{"compound": "germanium", "method": "r2SCAN", "highest zone-centre vibration of the computed cell [cm⁻¹]": 296.2}
{"compound": "wurtzite aluminum arsenide", "system": "(112̄0) slab, 12.0 Å film", "method": "HSE06", "ionization potential [eV]": 5.86, "observed": "AlAs (F-43m): ionisation energy = 6 eV"}
{"compound": "Pb₃S₂Se", "space_group": "P3̄m1", "method": "PBE", "remark": "doubtful", "electron effective mass [m_e]": 0.14}
{"compound": "ordered ZnIn₀.₅Al₀.₅GaO₄", "space_group": "Cm", "method": "PBEsol+D3(BJ)", "remark": "doubtful: it includes the strain energy of another functional's geometry", "energy of mixing from Zn2InAl3O8 and Zn2InGa3O8 in the Cm structure [meV/atom]": -14.07}
{"compound": "akimotoite (magnesium metasilicate)", "method": "LDA", "volume [Å³/atom]": 8.6, "observed": "volume = 8.75 Å³/atom (diffraction)"}
{"compound": "ordered NiGe₀.₂₅Si₀.₇₅", "space_group": "R3", "system": "point defect Pd_Ni (next to 1 Ge, 6 Ni and 6 Si), 6.25% Pd", "method": "LDA", "density of states within about 0.4 eV of the Fermi level [states/eV per atom]": 0.394}
{"compound": "Sc₂Ge₂S₅", "space_group": "P3̄m1", "method": "GLLB-SC", "electron effective mass [m_e]": 0.41}
{"compound": "NbW₂MoSe₈", "space_group": "P6̄m2", "system": "point defect Nb_W×, 36-atom cell, from the pure elements", "method": "optB88-vdW", "remark": "doubtful: it includes the strain energy of another functional's geometry", "formation energy [eV]": -0.85}